Ti₅Se₄ (space group I4/m, No. 87) (under an applied pressure of 2.5 GPa) was studied in r2SCAN, where its cell volume per atom equals 17.7 Å³/atom. Within PBEsol, NiLiAs (space group F4̄3m, No. 216) is found to have a C44 of 34.03 GPa, a Poisson's ratio νH in the Hill approximation of 0.348, an aggregate compressional wave velocity VP of 4.971 km s⁻¹, an isotropic aggregate VS of 2.397 km s⁻¹ and a Debye temperature derived from elastic moduli of 334.5 K. Within PBEsol, β′-TaRu (+1.5% uniaxial deformation along [001]) (remark: doubtful: two programs disagree under PBEsol) is found to have a k (193 nm) of 3.195. Mn5Ge (space group R32) was studied in PBEsol (remark: not the ground state), where its density of states N(E) averaged over approximately EF ± 0.2 eV equals 1.443 states/eV per atom, its spin polarisation in the vicinity of the Fermi level equals 16.89 %, its Hill shear modulus equals 50.34 GPa, its Hill Young's modulus EH equals 141.2 GPa, its C11 equals 344.8 GPa and its C12 equals 233.9 GPa. Pu4As3P (space group Pm-3m) was studied in MGGAC, where its total magnetic moment per atom equals 2.45 μB/atom. PuGe₂ (space group P6/mmm, No. 191) was studied in MACE-MPA-0 (machine-learned potential) (remark: not the ground state; without LO-TO splitting), where its ω_max(Γ) equals 210 cm⁻¹. Within r2SCAN+rVV10, Sc₂Se (space group P3̄m1, No. 164) is found to have an a of 3.632 Å, a unit-cell edge length c of 17.78 Å, a crystallographic density Dx of 4.142 g/cc and an average nearest-neighbor distance of 2.815 Å. Within HSE12s, AgCrP2S6 (space group P2/c) (-2.4% uniaxial strain along [001]) (remark: not the ground state) is found to have a computed bandgap of 2.23 eV. Experimentally, unstrained AgCrP2S6 (P2/c) has an optical gap of 1.32 eV (300 K, absorption onset from transmission and reflection). Within r2SCAN, EuPtAl2 (space group R-3m) is found to have a total magnetic moment per atom of 1.90 μB/atom. Within rev-vdW-DF2, Nb₂Pt₂Se₅Te₃ (space group Pm, No. 6) is found to have a cell volume per atom of 23.1 Å³/atom. Within HSE06, Hf₃Ge₂ (space group P4/mbm, No. 127) is found to have a computed bandgap of 0.00 eV. Measurements on Hf3Ge2 (P4/mbm) find a band gap of 0 eV (metallic, no gap). CdHgSi₂P₄ (space group I4̄, No. 82) was studied in PET-OMat-S (machine-learned potential), where its cell volume per atom equals 21.7 Å³/atom. Rb2KCu3Bi2 (space group R-3m) was studied in HSE06, where its cell volume per atom equals 32.8 Å³/atom. C15 TiCo₂ (space group Fd3̄m, No. 227) was studied in WC, where its density of states N(E) averaged over approximately EF ± 0.2 eV equals 1.402 states/eV per atom. Within PBEsol, BeZrIrAl (space group F4̄3m, No. 216) is found to have an enthalpy of formation of -0.62 eV per atom. YTaGe (space group I4/mmm, No. 139) was studied in r2SCAN, where its enthalpy of formation equals -0.66 eV per atom. Eu₂MgZnAl₆ (space group C222, No. 21) ((100)-plane biaxial strain: +3%, cell clamped out of plane) was studied in HISS, where its computed bandgap equals 0.00 eV. cubic trisilver phosphate (+1.6% uniaxial deformation along [001]) was studied in PBEsol (remark: doubtful: the gap is so narrow that the bands may be crossed or inverted), where its computed lowest direct band-gap energy E_dir equals 0.143 eV. Within HSE06+D3(BJ), C₆H₈Cl₆Cu₂N₄ (space group P1̄, No. 2) ((001) biaxial strain, ε = -0.8%) (remark: not the ground state) is found to have a total magnetic moment per atom of 0.08 μB/atom. YLu₂TaO₇ (space group Cmcm, No. 63) ((001)-plane biaxial strain: +2.25%, cell clamped out of plane) was studied in PBEsol, where its conduction-band effective mass equals 1.08 m_0. NaAc₂FeSe₆ (space group Fm3̄m, No. 225) was studied in BEEF-vdW (remark: doubtful), where its spin polarisation in the vicinity of the Fermi level equals -52.05 %. barium hexafluoroplumbate(IV) (BaPbF₆) (space group R3̄, No. 148) was studied in r2SCAN, where its computed bandgap equals 3.88 eV. Li₂ReSe₃ (space group R3̄c, No. 167) was studied in PBEsol, where its cell volume per atom equals 16.6 Å³/atom. Within HISS, Pd₅Ag₂Te (space group I4mm, No. 107) (+1.2% uniaxial deformation along [001]) is found to have a density of states N(E) averaged over approximately EF ± 0.2 eV of 0.224 states/eV per atom, a strain energy per atom of 0.661 meV/atom and a uniaxial tensile stress (negative in compression) of 0.858 GPa. Within r2SCAN, Zr₃Ru₂Pt (space group P4/mmm, No. 123) is found to have an enthalpy of formation of -0.80 eV per atom. Cd₄Sn₂SeTe₅ (space group P3m1, No. 156) was studied in PBEsol, where its density of states N(E) averaged over approximately EF ± 0.4 eV equals 0.207 states/eV per atom. Within PET-MAD-S 1.6 (machine-learned potential), CuAgCdGeSe₂Te₂ (space group P1, No. 1) (remark: without LO-TO splitting) is found to have an ω_max(Γ) of 238 cm⁻¹. UCuSn (space group P6₃/mmc, No. 194) ((0001) biaxial strain, ε = +1%) was studied in HSE06, where its total magnetic moment per atom equals 0.95 μB/atom. In₂Zn₂O₅ (space group P3̄m1, No. 164) was studied in rev-vdW-DF2, where its computed bandgap equals 0.95 eV. When In2Zn2O5 (phase not stated) is measured, the band gap is 2.9 eV (3.6e+20 carriers per cm³). IrCo2Cu2Al5 (space group C2/m) was studied in MACE-MPA-0 (machine-learned potential), where its enthalpy of formation equals -0.42 eV per atom. Within SCAN, TeAsI (space group P3m1, No. 156) is found to have a conduction-band effective mass of 0.75 m_0. Sn₃Ge₅Se₈ (space group P1, No. 1) was studied in rev-vdW-DF2, where its enthalpy of formation equals -0.33 eV per atom.